First-principles data

hexagonal Cu2 Sc1 in P6/mmm, fixed ScZn2 cell by GGA-PBEsol → DOS within ~0.2 eV of EF 0.756 states/eV per atom, average vF 4.398 10⁵ m/s, intraband plasma frequency ωp (isotropic average) 5.304 eV, Drude plasma frequency for light polarized in the basal plane 5.822 eV, Drude ħω_p (c-axis component) 4.076 eV, directionally averaged resistivity–mean free path product 9.332 10⁻¹⁶ Ω m²
monoclinic Ca2 Co1 La4 Ni3 in Cm by GGA-PBEsol → compression modulus 42 GPa
HfZrZnN in C2/m by PET-OMat-S (machine-learned potential) → compression modulus 126 GPa
TaPt in Pmma by WC → theoretical band-gap energy 0.00 eV; vs experimental value: TaPt (phase not stated): band gap = 0 eV (a metal, no gap)
orthorhombic Mo4 Pd1 in Fmmm by HSE03 → theoretical band-gap energy 0.00 eV
orthorhombic ordered InTe0.5S0.5 in Pmn2_1, +2% axial strain in the [001] direction by GGA-PBEsol (remark: doubtful: it relaxed to a cell whose proportions differ from the given one's by over 8%) → mean atomic volume 27.3 Å^3/atom
orthorhombic Al2 Ba1 Se2 Te2 in Cccm by r²SCAN → harmonic average of the effective mass of holes over crystal directions 0.690 m0
tetragonal Al1 Cu1 S2 in P-4m2, under an applied pressure of 9 GPa by MS-B86bl → mean atomic volume 17.1 Å^3/atom; vs experimental value: Al1 Cu1 S2 (I-42d) at ambient pressure: volume = 18.57 Å³/atom (diffraction)
orthorhombic Al2 Fe6 Ga3 V1 in Immm by GGA-PBEsol → average bond length from V to its 8 closest atoms 2.452 angstrom
tetragonal ordered MgS0.5Se0.5 in P-4m2, -2.4% axial strain in the [001] direction by HSE → theoretical band-gap energy 3.90 eV
monoclinic Sc2O3, +0.75% axial strain in the [001] direction by r²SCAN → lattice parameter along the a axis 13.21 angstrom, b-axis length 3.190 angstrom, cell length c 8.056 angstrom, theoretical density 4.121 g/cm3, average distance from each atom to its closest neighbor 2.072 angstrom, shortest center-to-vertex distance in the O coordination polyhedron 2.036 angstrom; vs experimental value: unstrained Sc2O3 (monoclinic, C2/m): density = 4.163 g/cm³
tetragonal ordered Ba0.5Sr0.5ClBr in P4mm by GGA-PBEsol → one-third of the trace of the high-frequency dielectric tensor 3.243, static refractive index n(0) averaged over directions 1.801, birefringence (ne − no) -0.005
triclinic ordered YInSe1.5S1.5 in P1 by GGA-PBEsol → ΔEf -1.22 eV atom⁻¹
tetragonal Bi2 O2 Te1 in I4/mmm, biaxially strained by -0.8% in the (001) plane by TM → DOS within ~0.2 eV of EF 0.044 states/eV per atom, ΔE vs. the undeformed cell 1.590 meV/atom, ⟨σ∥⟩ (tension positive) -1.410 GPa
tetragonal Co3 Mo1 Ru3 Ta1 in P4mm by GGA-PBEsol → DOS within ~0.2 eV of EF 0.871 states/eV per atom, shear modulus (VRH average) 154.4 GPa, E_Hill 394.5 GPa, elastic stiffness coefficient c11 435.2 GPa, elastic stiffness coefficient c12 225.0 GPa, elastic stiffness coefficient c13 226.8 GPa
monoclinic Ge1 Pb1 Se2 Sn2 Te2 in Pm, biaxially strained by -1.6% in the (001) plane by r2SCAN+rVV10 → lowest ω_opt(Γ) (< 0 if imaginary) 23.23 cm^-1
hexagonal Cu1 Ge1 La3 Se7 in P6_3 by GGA-PBEsol → ΔEf -1.42 eV atom⁻¹
2H-TaS2 in P6_3/mmc, +1.5% axial strain in the [11-20] direction by r2SCAN+D3(BJ) → theoretical band-gap energy 0.00 eV
orthorhombic Au1 Cs2 Sb1 in Cmcm by r²SCAN → mean atomic volume 42.6 Å^3/atom
orthorhombic O8 Pb1 Si1 Sn2 in Cmm2 by r2SCAN-L → average electron effective mass 0.19 m0
monoclinic ordered SnS0.75Te0.25 in C2/m by r²SCAN → mean atomic volume 26.4 Å^3/atom
trigonal Nb2 Re1 S8 Zr1 in P3m1, biaxially strained by -1.6% in the (0001) plane by rVV10 (remark: doubtful: the cells may be in different spin or electronic states, so their differences needn't come from the stated change) → net magnetization 0.02 μB per atom
hexagonal Ru2 Si1 in P-62m, fixed Co2Si cell by r²SCAN → lowest ω_opt(Γ) (< 0 if imaginary) 153.3 cm^-1
Mg3SnSe4 in I-42m by r²SCAN (remark: doubtful) → average electron effective mass 0.58 m0